crystal, space group, case, experiment, method, remark, result
monoclinic LuInF4, "C2/c, #15", -, -, PBEsol, without LO-TO splitting, highest Γ-point phonon frequency 544 cm-1
GaAl4N2As3, R3m, -, -, r2SCAN, -, unit-cell parameter a 3.647 Å; c 45.50 Å; crystallographic density Dx 4.090 g/cm³; ⟨dNN⟩ 2.152 Å; shortest N nearest-neighbour distance 1.873 Å; longest N–X distance (X = first-shell neighbor) 2.162 Å
triclinic InBiTa2O8, "P-1, #2", "(001) biaxial strain, ε∥ = +1.6%, ε⊥ = 0", -, HSE06, -, calculated lowest direct band-gap energy E_dir 4.440 eV; energy relative to the unstrained structure 6.538 meV/atom; half-trace of the in-plane stress tensor (compression negative) 4.877 GPa
SnSeS4, P2/m, -, -, optB88-vdW, -, V/N 22 Å3/atom
trigonal RaCd2As2, "P-3m1, #164", -, -, r2SCAN, -, calculated lowest direct band-gap energy E_dir 0.468 eV
Li3Tl, Fm-3m, at 4.5 GPa, -, PET-OMAD-S (machine-learned potential), without LO-TO splitting, highest Γ-point phonon frequency 399 cm-1
ZrNbSb, I4/mmm, -1% biaxial strain in the (100) plane, -, r2SCAN, -, D(E) averaged from about 0.2 eV below to about 0.2 eV above EF 0.516 states/eV per atom; energy relative to the unstrained structure 1.951 meV/atom; half-trace of the in-plane stress tensor (compression negative) -1.442 GPa
Zn2Cd3Se2Te3, Imm2, at 2 GPa, -, HSE06, -, calculated lowest direct band-gap energy E_dir 1.595 eV
CdGaAlSSe3, P1, "+2% biaxial strain in the (001) plane, other dimensions held", -, r2SCAN+D3(BJ), -, calculated bandgap 2.3 eV
Hf3PtSe8, P-3m1, -, -, HISS, -, calculated bandgap 1.0 eV
orthorhombic MgScPt, "Cmcm, #63", ε_biax = -1.5% in the (001) plane, -, r2SCAN, without LO-TO splitting, highest Γ-point phonon frequency 378 cm-1
MgPt5, Cmmm, +0.75% uniaxial strain along [100], -, PET-OMAD-S (machine-learned potential), without LO-TO splitting, highest Γ-point phonon frequency 293 cm-1
tetragonal zinc diarsenide, "I4122, #98", -, -, PET-OMAD-S (machine-learned potential), -, lattice thermal conductivity (κxx + κyy + κzz)/3 at 300 K 3.552 W/(m K); lattice thermal conductivity perpendicular to the c axis at 300 K 2.723 W/(m K); κL along the c axis at 300 K 5.209 W/(m K); average κL at 300 K (isotopically pure) 3.575 W/(m K)
tetragonal CaCdSi2N4, "I-4, #82", in the unit cell of CaZnSi2N4, -, PBEsol, doubtful, ne − no -0.048
Hf2AlN MAX phase, "P63/mmc, #194", -, -, PET-OMat-S (machine-learned potential), -, bulk modulus K 151 GPa
monoclinic Si2SnGe, "Cc, #9", -, -, HSE06, -, average distance from Ge to its 4 nearest neighbors 2.524 Å; average distance from Sn to its 4 nearest neighbors 2.613 Å
tetragonal LiIn2SbTe2, "I-4m2, #119", ε_biax = +0.75% in the (110) plane, -, PET-OMAD-S (machine-learned potential), -, min. optical phonon freq. at Γ (imag. as negative) 38.49 cm-1
monoclinic Ta2W2Cu, "C2/m, #12", -, -, r2SCAN, -, heat of formation 0.2 eV/atom
tetragonal Cu2InGaTe4, "I-42m, #121", -, -, PBEsol, doubtful, lattice thermal conductivity perpendicular to the c axis at 300 K 9.691 W/(m K)
trigonal KMgTeI, "P3m1, #156", -, -, mBEEF, -, calculated lowest direct band-gap energy E_dir 3.451 eV
PbCd3S4, Cm, on the lattice of PbCd3Se4, -, HSE06, -, calculated lowest direct band-gap energy E_dir 2.339 eV
tetragonal CdSn4Te5, "I4/mmm, #139", -, -, rMS-RPBEl, -, V/N 31 Å3/atom
wurtzite gallium(III) phosphide, "P63mc, #186", ε_biax = -1.5% in the (11-20) plane, "GaP (P63mc): band gap 2.19 eV (nanostructure, film, 10 K, photoluminescence excitation)", HSE06, -, calculated bandgap 1.9 eV
tetragonal InGa2AlSb4, "P-42m, #111", "(001) biaxial strain, ε∥ = +2%, ε⊥ = 0", -, r2SCAN, without LO-TO splitting, highest Γ-point phonon frequency 292 cm-1